Simulation summary

Task: estimate the DFT-HSE06 result for orthorhombic La2PrNdO4Se3 [Amm2, no. 38] (remark: 4f levels left out).
Answer: theoretical lowest direct bandgap 2.34 eV

Q: What does DFT-HSE06 give for rhombohedral potassium yttrium manganese sulfide K3Y3MnS8 [R-3m, no. 166]?
A: The theoretical lowest direct bandgap is 1.36 eV.

Task: estimate the DFT-r2SCAN result for tetragonal CuScOSe [P4/nmm, no. 129].
Answer: theoretical lowest direct bandgap 1.76 eV

Task: estimate the DFT-HSE06 result for rhombohedral sodium yttrium uranium sulfide Na3Y3US8 [R-3m, no. 166].
Answer: theoretical lowest direct bandgap 2.72 eV

Q: What does DFT-HSE06 give for C10H21NO7 [P21]?
A: The theoretical lowest direct bandgap is 6.66 eV and the theoretical Eg^SOC is 6.51 eV.

Q: What does DFT-HSE06 give for TlCuTc2O8 [C2/m]?
A: The theoretical lowest direct bandgap is 1.38 eV, the theoretical Eg^SOC is 1.36 eV and the theoretical lowest direct bandgap including spin-orbit interaction is 1.36 eV.

Q: What does DFT-HSE06 give for trigonal yttrium oxide YO [P-3m1, no. 164]?
A: The theoretical lowest direct bandgap is 1.43 eV and the theoretical Eg^SOC is 1.15 eV.

Q: What does DFT-HSE06 give for Ca(VO)2(PO4)2 [Fdd2]?
A: The theoretical lowest direct bandgap is 3.29 eV.

Task: estimate the r2SCAN+rVV10 result for trigonal sodium zinc scandium chloride NaZnScCl6 [P-31c, no. 163].
Answer: theoretical lowest direct bandgap 4.19 eV

Q: What does DFT-HSE06 give for monoclinic KCu7CdO2(SeO3)2Cl9 [C2/m, no. 12]?
A: The theoretical lowest direct bandgap is 3.01 eV.

Task: estimate the DFT-HSE06 result for cubic silver indium titanium sulfide Ag3InTiS4 [P-43m, no. 215].
Answer: theoretical lowest direct bandgap 2.81 eV and theoretical Eg^SOC 2.37 eV

Task: estimate the DFT-HSE06 result for antifluorite Li2O.
Answer: theoretical lowest direct bandgap 7.16 eV and theoretical Eg^SOC 6.64 eV
As measured, Li2O (Fm-3m) has an optical gap of 6.6 eV (optical absorption).

Task: estimate the DFT-HSE06 result for hexagonal delafossite AgFeO2.
Answer: theoretical lowest direct bandgap 2.58 eV
Measurements on AgFeO2 (3-layer polytype, R-3m) find an optical gap of 1.82 eV (powder, diffuse reflectance).

Q: What does r2SCAN+rVV10 give for rhombohedral Cs2Zr7CCl18 [R-3, no. 148]?
A: The theoretical lowest direct bandgap is 0.33 eV.

Q: What does DFT-HSE06 give for Tl3Ho2TmSe6 [C2/m] (remark: 4f levels left out)?
A: The theoretical lowest direct bandgap is 2.16 eV, the theoretical Eg^SOC is 1.51 eV and the theoretical lowest direct bandgap including spin-orbit interaction is 1.92 eV.

Task: estimate the DFT-HSE06 result for rhombohedral lithium lead arsenide LiPbAs [R-3m, no. 166].
Answer: theoretical lowest direct bandgap 0.12 eV, theoretical Eg^SOC 0.10 eV and theoretical lowest direct bandgap including spin-orbit interaction 0.13 eV

Task: estimate the r2SCAN+U result for trigonal rubidium calcium neptunium bromide RbCaNpBr6 [P-31c, no. 163].
Answer: theoretical lowest direct bandgap 2.86 eV and theoretical Eg^SOC 2.72 eV

Q: What does DFT-HSE06 give for K3YAc2O6 [C2/m]?
A: The theoretical lowest direct bandgap is 4.76 eV, the theoretical Eg^SOC is 4.55 eV and the theoretical lowest direct bandgap including spin-orbit interaction is 4.62 eV.

Q: What does DFT-HSE06 give for orthorhombic Sc3BS6 [Cmc21, no. 36]?
A: The theoretical lowest direct bandgap is 2.46 eV and the theoretical Eg^SOC is 2.43 eV.

Q: What does DFT-HSE06 give for trigonal Li2CrO2F [P-3m1, no. 164]?
A: The theoretical lowest direct bandgap is 5.17 eV.

Q: What does DFT-HSE06 give for NaLiNpF6 [P-31c]?
A: The theoretical lowest direct bandgap is 4.21 eV.

Task: estimate the r2SCAN+U result for rhombohedral sodium nickel chloride Na2Ni3Cl8 [R-3m, no. 166].
Answer: theoretical lowest direct bandgap 3.35 eV

Q: What does DFT-HSE06 give for trigonal cesium magnesium rhodium chloride CsMgRhCl6 [P312, no. 149]?
A: The theoretical lowest direct bandgap is 3.66 eV and the theoretical Eg^SOC is 3.60 eV.

Q: What does r2SCAN+rVV10 give for triclinic C14H20N2S2 [P-1, no. 2]?
A: The theoretical lowest direct bandgap is 3.33 eV.

Q: What does DFT-HSE06 give for Na3TcO5 [P3121]?
A: The theoretical lowest direct bandgap is 3.06 eV and the theoretical Eg^SOC is 3.03 eV.

Q: What does GW (G0W0 from r2SCAN) give for monoclinic ZrSi2O6 [C2/c, no. 15]?
A: The theoretical lowest direct bandgap is 8.43 eV, the QP renormalization factor Z_VBM is 0.79, the Z_CBM is 0.82, the theoretical Eg^SOC is 8.28 eV and the theoretical lowest direct bandgap including spin-orbit interaction is 8.42 eV.

Task: estimate the DFT-HSE06 result for tetragonal cadmium arsenide CdAs2 [P41212, no. 92].
Answer: theoretical lowest direct bandgap 1.55 eV and theoretical Eg^SOC 1.51 eV
Experiment gives CdAs2 (I4122) a band gap of 1.0 eV (298 K).

Q: What does r2SCAN+rVV10 give for rhombohedral rubidium dysprosium sulfide RbDyS2 [R-3m, no. 166] (remark: 4f levels left out)?
A: The theoretical lowest direct bandgap is 3.26 eV.

Task: estimate the DFT-HSE06 result for NaCe2Br6 [P-31m].
Answer: theoretical lowest direct bandgap 0.80 eV

Q: What does DFT-r2SCAN give for Pb5MgTi2Nb2O15 [Cm]?
A: The theoretical lowest direct bandgap is 2.88 eV and the theoretical Eg^SOC is 2.49 eV.

Task: estimate the GW (G0W0 from r2SCAN) result for MgV2O4 [I41/a].
Answer: theoretical lowest direct bandgap 1.40 eV, theoretical Eg^SOC 1.37 eV, QP renormalization factor Z_VBM 0.61 and Z_CBM 0.61

Q: What does DFT-HSE06 give for tetragonal sodium mercury iodide Na4HgI4 [I4/m, no. 87]?
A: The theoretical lowest direct bandgap is 4.58 eV, the theoretical Eg^SOC is 4.21 eV and the theoretical lowest direct bandgap including spin-orbit interaction is 4.21 eV.